First-principles data

According to DFT (LDA), monoclinic lithium metaborate has a lattice constant a of 5.832 Å, a lattice constant b of 4.324 Å, a lattice constant c of 6.135 Å and a cell angle β of 117.64 degrees. When it is measured, a = 5.853, b = 4.346 Å (monoclinic, infinite BO2 chains, single crystal, P2_1/c setting, single-crystal XRD, on the paper's own axes).
According to rVV10, C15 ScAl2 (Fd-3m, no. 227) has a lattice constant a of 7.563 Å. As measured, it has a = 7.58 Å (Cu2Mg type).
According to DFT (r2SCAN), Ca2Mg5Si8O22(OH)2 (C2/m, no. 12) (on the r2SCAN+D4 structure) has an electronic permittivity of 2.64.
According to vdW-DF-cx, GdN (Fm-3m) has a magnetic moment of 3.50 μB per atom. Measurements on GdN (Fm-3m) find a saturation moment per atom of 3.5 μB.
At the PBE+D3 level, α-samarium (R-3m, no. 166) shows a volume of 32.2 Å³ per atom. When it is measured, the volume is 33.12 Å³/atom (diffraction).
At the LAK level, silicon tetraiodide (Pa-3, no. 205) shows a lattice constant a of 12.123 Å. In the lab, SiI4 (Pa-3) shows a = 11.99 Å (cubic, X-ray diffraction).
According to PBEsol, harmonic, on the crystal relaxed again in that, cubic barium zirconate (Pm-3m, no. 221) has a highest phonon at Γ with LO-TO splitting of 691 cm⁻¹.
According to BLYP, LaNi (Cmcm, no. 63) has a lattice constant a of 3.934 Å, a lattice constant b of 11.216 Å and a lattice constant c of 4.440 Å. In experiments on it, a = 3.907, b = 10.81, c = 4.396 Å (on the paper's own axes).
At the r2SCANh level, inverse spinel cobalt gallate (Imma, no. 74) (remark: in its own antiferromagnetic order) shows a magnetic moment of 0.00 μB per atom.
According to rVV10, Ta4AlC3 (P63/mmc, no. 194) (remark: the same as without the splitting, since it is a metal in rVV10) has a highest phonon at Γ with LO-TO splitting of 651 cm⁻¹.
According to BEEF-vdW, Cr5Ge3 (I4/mcm, no. 140) has a formation energy of 0.03 eV per atom.
At the r2SCAN0 level, zinc-blende cadmium sulfide (F-43m, no. 216) shows a computed band gap of 3.04 eV. Measurements on CdS (F-43m) find a band gap of 2.4 eV (sphalerite).